C5H9O2N (P21/c): theory against experiment

Volume
- calculated, r2SCAN+rVV10: 7.61 Å³/atom
- measured: 7.98 Å³/atom (120 K, diffraction)